Computed values

GGA-PBEsol run on CuAu-ordered CuInSe2, biaxially strained by +2% in the (001) plane finished: volume = 24 A^3/atom; vs observed: unstrained CuInSe2 (I-42d): volume = 24.30 Å³/atom (293 K, diffraction)
GGA-PBEsol run on Ca1 Cu2 S4 Zr1 in #7, biaxially strained by +3.6% in the (100) plane finished: energy relative to the unstrained structure = 19.25 meV/atom, mean biaxial stress (tension positive) = 4.597 GPa
SCAN run on Hf1 La1 N1 O2 in #51 finished: calculated band gap = 1.7 eV; vs observed: Hf1 La1 N1 O2 (Pnma): band gap = 3.35 eV
optB88-vdW run on Al2 Se1 Te1 in #8 finished: volume = 29 A^3/atom
GGA-PBE run on Ag2TaNbO6 in R-3 (remark: doubtful: it includes the strain energy of another functional's geometry) finished: formation energy = -1.9 eV atom⁻¹
PBE+D3(BJ) run on SnCuO2 in P4mm finished: frequency of the lowest Γ-point optical mode (negative values denote imaginary frequencies) = 148.8 cm-1
GW (G0W0 from LDA) run on CaSiO3 in Pm-3m, on the lattice of PbSiO3 finished: calculated smallest direct gap = 4.840 eV
rev-vdW-DF2 run on F2 H4 N2 Sn1 in #12, +1.5% [001]/[010] shear strain finished: calculated band gap = 3.0 eV
r²SCAN run on Ni1 P4 Si3 in #121, under 6 GPa finished: frequency of the lowest Γ-point optical mode (negative values denote imaginary frequencies) = 139.9 cm-1
LDA run on F2 O1 Sn2 in #12 (remark: doubtful: it includes the strain energy of another functional's geometry) finished: formation energy = -2.1 eV atom⁻¹
EAM (force field) run on Co1 Mo1 Ni1 Ti1 in #216 finished: B0 = 141 GPa
GGA-PBE run on Ge1 Ti1 in #216 (remark: doubtful: the cell is unstable against strain in DFT) finished: elastic modulus C11 = 52.22 GPa, elastic modulus C12 = 65.23 GPa, elastic modulus C44 = -10.82 GPa
GGA-PBE run on Cd1 Zn3 in #25, +1.6% strain applied along the [010] axis finished: volume = 17 A^3/atom
LDA run on Cd1 Mg2 O3 in #12 finished: calculated band gap = 2.1 eV
revTPSS run on Cd3 Pd3 Sb2 in #6 finished: electronic DOS g(EF) = 0.390 states/eV per atom
CHGNet 0.3.0 (machine-learned potential) run on As2 B1 Ga1 in #160, biaxially strained by +2% in the (10-10) plane finished: energy relative to the unstrained structure = 4.228 meV/atom, mean biaxial stress (tension positive) = 1.498 GPa